Computed values

crystal  space group  case  functional  remark  result  experiment
Fe5Pt3  Cmmm  neutral antisite Fe on the Pt sublattice (next to 8 Fe and 4 Pt), supercell of 32 atoms  r2SCAN  -  density of states within about 0.4 eV of the Fermi energy 0.705 states/eV per atom; spin polarization near the Fermi level -63.47 %; total spin magnetic moment of the cell 67.97 Bohr magnetons; maximum local spin moment 3.193 Bohr magnetons  -
Mg8YZn4  C2/m  neutral vacancy on the Mg sublattice (site 2 of 4), supercell of 52 atoms  LDA  -  density of states within about 0.4 eV of the Fermi energy 0.367 states/eV per atom  -
NiAs-type AlAs  P63/mmc  S substituting for As, 8.33% S  r2SCAN  -  density of states within about 0.4 eV of the Fermi energy 0.103 states/eV per atom  -
HfB2  P-3m1  Ga substituting for Hf, 1 in 18  PBEsol  doubtful: the k-mesh, or the interpolation on it, may be too coarse  density of states within about 0.4 eV of the Fermi energy 0.084 states/eV per atom  -
Fe3O4  Fd-3m  Zr substituting for Fe (4-fold site), 16.7% Zr  PBEsol+SOC  doubtful: the cells may be in different spin or electronic states, so their differences needn't come from the stated change  density of states within about 0.4 eV of the Fermi energy 0.641 states/eV per atom; total spin magnetic moment of the cell 21.97 Bohr magnetons; maximum local spin moment 3.789 Bohr magnetons  -
RuCuAl4  P4/mmm  biaxially strained by +0.75% in the (001) plane  PBEsol  -  density of states within about 0.4 eV of the Fermi energy 0.483 states/eV per atom  -
D019 Fe3Ge  P63/mmc  -  r2SCAN  -  density of states within about 0.4 eV of the Fermi energy 0.572 states/eV per atom; spin polarization near the Fermi level -26.59 %; maximum local spin moment 2.680 Bohr magnetons  ordered moment = 2 μB (hexagonal kagome, Mn3Sn type, for Fe)
Ca2Rh3Pt  R-3m  Ag incorporated on the Rh sublattice, substituted fraction x = 1/12  PBEsol  -  density of states within about 0.4 eV of the Fermi energy 0.704 states/eV per atom  -
Sr2Ag3InGa4  P-4m2  neutral vacancy on the Sr sublattice, supercell of 30 atoms  rev-vdW-DF2  -  density of states within about 0.4 eV of the Fermi energy 0.486 states/eV per atom  -
Ga3NAsSb  Cm  -  PBEsol  -  density of states within about 0.4 eV of the Fermi energy 0.133 states/eV per atom  -
PdAuAg4  C2/m  neutral antisite Au on the Pd sublattice, supercell of 36 atoms  r²SCAN+rVV10+SOC  -  density of states within about 0.4 eV of the Fermi energy 0.280 states/eV per atom  -
La6PtSe3S2  P-1  neutral vacancy on the La sublattice (next to 2 Pt, 1 S and 3 Se), supercell of 36 atoms  PBEsol  -  density of states within about 0.4 eV of the Fermi energy 0.588 states/eV per atom  -
Co4PtNi  Pmm2  neutral vacancy on the Co sublattice (next to 11 Co and 1 Ni), supercell of 36 atoms  PBEsol  -  density of states within about 0.4 eV of the Fermi energy 1.137 states/eV per atom; spin polarization near the Fermi level -56.06 %; total spin magnetic moment of the cell 44.94 Bohr magnetons; maximum local spin moment 1.825 Bohr magnetons  -
ZrTa2Pt2Se10  P3m1  neutral vacancy on the Pt sublattice (site 1 of 2), supercell of 45 atoms  rVV10  -  density of states within about 0.4 eV of the Fermi energy 0.427 states/eV per atom  -
Mg2Th  Fd-3m  -  r2SCAN  -  density of states within about 0.4 eV of the Fermi energy 0.915 states/eV per atom  -
Zr2Ni3Ir  R-3m  -  HSE06  -  density of states within about 0.4 eV of the Fermi energy 0.587 states/eV per atom  -
Sc4WRu5  P4/mmm  neutral antisite W on the Ru sublattice (site 1 of 3), supercell of 40 atoms  r²SCAN-L  -  density of states within about 0.4 eV of the Fermi energy 0.688 states/eV per atom  -
Pb2CGe  R3m  -  PBEsol  -  density of states within about 0.4 eV of the Fermi energy 0.278 states/eV per atom  -
TiCoAl4  Amm2  -  HSE06  -  density of states within about 0.4 eV of the Fermi energy 0.397 states/eV per atom  -
Ti3B3N  Cmcm  -  HSE06  -  density of states within about 0.4 eV of the Fermi energy 0.230 states/eV per atom  -
Ru2Al3  I4/mmm  Pt incorporated on the Al sublattice (next to 6 Al and 8 Ru), substituted fraction x = 1/15  HSE06  -  density of states within about 0.4 eV of the Fermi energy 0.135 states/eV per atom  -
CuZnCr4S8  F222  -  HSE06  -  density of states within about 0.4 eV of the Fermi energy 0.225 states/eV per atom; spin polarization near the Fermi level 68.93 %; maximum local spin moment 2.899 Bohr magnetons  -
ZrIr2In  P4/mmm  -  r²SCAN+SOC  -  density of states within about 0.4 eV of the Fermi energy 0.366 states/eV per atom  -
Li2BaCd2Ge2  R-3m  In incorporated on the Ge sublattice, substituted fraction x = 1/8  LDA  -  density of states within about 0.4 eV of the Fermi energy 0.289 states/eV per atom  -
Co3CuAl2  P4mm  -  r2SCAN  -  density of states within about 0.4 eV of the Fermi energy 0.633 states/eV per atom; spin polarization near the Fermi level -35.52 %; maximum local spin moment 1.682 Bohr magnetons  -
Ti5Pt3  P-4m2  neutral vacancy on the Pt sublattice (14-fold site), supercell of 32 atoms  r2SCAN  -  density of states within about 0.4 eV of the Fermi energy 0.896 states/eV per atom  -
Ta2TiSiC4  P3m1  -  MS1  -  density of states within about 0.4 eV of the Fermi energy 0.369 states/eV per atom  -
MnGa6  Cmcm  Cd incorporated on the Ga sublattice (site 2 of 3), substituted fraction x = 1/24  r2SCAN  -  density of states within about 0.4 eV of the Fermi energy 0.313 states/eV per atom  -
ordered PtSe1.4S0.2Te0.4  P-1  well-separated dopants  HSEsol  -  density of states within about 0.4 eV of the Fermi energy 0.166 states/eV per atom  -
HgSbP  P3m1  -  PBEsol  -  density of states within about 0.4 eV of the Fermi energy 0.320 states/eV per atom  -
HfAg7Au  Imm2  -  PBEsol  -  density of states within about 0.4 eV of the Fermi energy 0.525 states/eV per atom; energy of mixing ΔE_mix (reference states: HfAu8 and HfAg8, both in space group I4/mmm) -9.241 meV/atom  -
Ti5SiCN3  Imm2  -  LDA  -  density of states within about 0.4 eV of the Fermi energy 0.430 states/eV per atom  -